{"compound": "NiO", "system": "2D sheet", "method": "r²SCAN", "magnetic moment [μB/atom]": 0.69}
{"compound": "In2GeSiO7", "space_group": "Cm, no. 8", "method": "GGA-PBE", "volume [Å³/atom]": 12.9}
{"compound": "Ba2In2O5", "space_group": "Ima2", "system": "-2.25% uniaxial strain along [100], other dimensions held", "method": "HSE06@PBE", "computed smallest direct gap [eV]": 2.371, "observed": "Ba2In2O5 (Ima2): optical gap = 2.94 eV (at an unstated temperature, by diffuse reflectance spectroscopy, on a polycrystal)"}
{"compound": "MnPS3", "space_group": "C2/m, no. 12", "system": "+1.5% [010] uniaxial strain", "method": "LDA", "remark": "doubtful", "electron effective mass [m_e]": 2.02}
{"compound": "CsAu", "space_group": "Pm-3m, no. 221", "system": "-2.25% [111] uniaxial strain", "method": "r²SCAN", "computed smallest direct gap [eV]": 1.441}
{"compound": "Zn6SeS2Te3", "space_group": "P31m, no. 157", "method": "GGA-PBEsol", "remark": "without LO-TO splitting", "highest zone-center phonon [cm-1]": 301}
{"compound": "SnSi7", "space_group": "P-43m", "system": "+0.5% uniaxial strain along [110]", "method": "GGA-PBEsol", "volume [Å³/atom]": 21.7}
{"compound": "InGaS2", "space_group": "P6_3mc, no. 186", "method": "PET-MAD-S 1.6+D3(BJ) (machine-learned potential)", "lowest optical phonon at the zone centre (negative if imaginary) [cm⁻¹]": 23.09}
{"compound": "RuCo3Si4", "space_group": "R3, no. 146", "system": "-0.5% [1-100] uniaxial strain", "method": "revPBE", "density of states within about 0.2 eV of the Fermi level [states/eV per atom]": 0.562, "spin polarisation near the Fermi level [%]": -45.99, "largest spin moment on one atom [μB]": 0.277}
{"compound": "CSiO4", "space_group": "I4_1md, no. 109", "system": "-1.2% [110] uniaxial strain", "method": "GGA-PBEsol", "volume [Å³/atom]": 9.5}
{"compound": "PbMgSSe", "space_group": "R3m", "method": "GGA-PBE", "density [g/cm³]": 5.034, "mean distance to the nearest neighbour [Å]": 2.588, "lattice constant a [Å]": 4.173, "lattice constant c [Å]": 22.48, "mean distance from the Mg site to its 4 nearest neighbours [Å]": 2.572}
{"compound": "2H-Si", "system": "(0001) biaxial strain, ε = +1.2%", "method": "GGA-PBEsol", "computed band gap [eV]": 0.28, "observed": "unstrained Si (4-layer polytype, P63/mmc): band gap = 1.2 eV (optical transmission)"}
{"compound": "CrMn2AlN", "space_group": "P4/mmm, no. 123", "method": "PET-OMat-S (machine-learned potential)", "lowest optical phonon at the zone centre (negative if imaginary) [cm⁻¹]": 121.8}
{"compound": "LuGa3O6", "space_group": "Cm, no. 8", "method": "HSE06@PBE", "computed smallest direct gap [eV]": 4.374}
{"compound": "Al4PAs3", "space_group": "Cc", "method": "PET-OMAD-S (machine-learned potential)", "shear modulus (Hill average) [GPa]": 37.27, "Young's modulus (Hill average) [GPa]": 95.14, "highest zone-centre vibration of the computed cell [cm⁻¹]": 408.5, "energy relative to the Cm order with 42% unlike pairs [meV/atom]": 0.038}
{"compound": "GaAlS3", "space_group": "Imma, no. 74", "method": "PET-OMat-S (machine-learned potential)", "lowest optical phonon at the zone centre (negative if imaginary) [cm⁻¹]": -128.7}
{"compound": "wurtzite ZnSe", "method": "WC", "lowest optical phonon at the zone centre (negative if imaginary) [cm⁻¹]": 44.26}
{"compound": "Sn3N4", "space_group": "P31c, no. 159", "method": "r²SCAN", "formation energy [eV/atom]": 0.21}
{"compound": "MgCd2Zn3O6", "space_group": "Cm, no. 8", "system": "-3% [001] uniaxial strain", "method": "GGA-PBEsol", "computed band gap [eV]": 0.46}
{"compound": "HfZrGe2O8", "space_group": "Cm, no. 8", "system": "same cell size and shape as HfZrTi2O8", "method": "r²SCAN", "lowest optical phonon at the zone centre (negative if imaginary) [cm⁻¹]": 107.3, "mean electronic relative permittivity": 3.874, "long-wavelength refractive index (mean over directions)": 1.968}
{"compound": "K5AgS3", "space_group": "P-62m", "method": "GGA-PBE", "electron effective mass [m_e]": 0.32}
{"compound": "GaAlO3", "space_group": "Cm, no. 8", "system": "+2% [001] uniaxial strain", "method": "r²SCAN", "computed smallest direct gap [eV]": 4.034, "observed": "GaAlO3 (alloy, R-3c): band gap = 6.45 eV (film, XPS energy-loss onset)"}
{"compound": "fluorite-type CoSi2", "space_group": "Fm-3m, no. 225", "system": "(001) biaxial strain, ε = +1.6%", "method": "GFN1-xTB (tight binding)", "volume [Å³/atom]": 13.8, "observed": "unstrained CoSi2 (Fm-3m): volume = 12.87 Å³/atom (diffraction)"}
{"compound": "In2TeSe", "space_group": "Cm, no. 8", "method": "r2SCAN+D3(BJ)", "lattice constant a [Å]": 17.59, "lattice constant b [Å]": 4.182, "lattice constant c [Å]": 7.189, "density [g/cm³]": 5.510, "mean distance to the nearest neighbour [Å]": 2.700, "β of the conventional cell [°]": 95.95}
{"compound": "beta-PbF2", "method": "HSE06@PBE", "computed band gap [eV]": 5.75, "observed": "band gap = 5.0 eV (CaF2 type, approximate)"}
{"compound": "Ga3AlN3P", "space_group": "P3m1", "method": "GGA-PBEsol", "lattice constant a [Å]": 3.308, "lattice constant c [Å]": 21.95, "density [g/cm³]": 4.935, "mean distance to the nearest neighbour [Å]": 1.980, "shortest distance from Ga to its first shell of neighbours [Å]": 1.948, "longest distance from Ga to its first shell of neighbours [Å]": 2.207}
{"compound": "Mn2GaAlSn2", "space_group": "P4mm, no. 99", "method": "MACE-MPA-0 (machine-learned potential)", "formation energy [eV/atom]": -0.08}
{"compound": "Ba2SrCaTi4O12", "space_group": "I4/mmm", "system": "+2% biaxial strain in the (110) plane, other dimensions held", "method": "LDA", "mean distance to the nearest neighbour [Å]": 2.112, "shortest distance from Ti to its first shell of neighbours [Å]": 1.924, "longest distance from Ti to its first shell of neighbours [Å]": 2.031}
{"compound": "NbSnS2Se2", "space_group": "P3m1, no. 156", "system": "+1.6% equibiaxial strain in (0001), other strain components zero", "method": "rev-vdW-DF2", "mean distance to the nearest neighbour [Å]": 2.598, "shortest distance from S to its first shell of neighbours [Å]": 2.529, "longest distance from S to its first shell of neighbours [Å]": 2.595}
{"compound": "HfNb2N3", "space_group": "P4/mmm, no. 123", "system": "under 6 GPa pressure", "method": "GGA-PBE", "density of states within about 0.4 eV of the Fermi level [states/eV per atom]": 0.440}
{"compound": "GaAl3AsSb3", "space_group": "Cm, no. 8", "method": "GGA-PBEsol", "hole mass (harmonic mean over directions) [m_e]": 0.127}
{"compound": "IrCu5", "space_group": "R-3m, no. 166", "method": "GGA-PBEsol", "lattice constant a [Å]": 4.299, "lattice constant c [Å]": 14.55, "density [g/cm³]": 10.91, "mean distance to the nearest neighbour [Å]": 2.386, "shortest distance from Cu to its first shell of neighbours [Å]": 2.352, "longest distance from Cu to its first shell of neighbours [Å]": 2.535}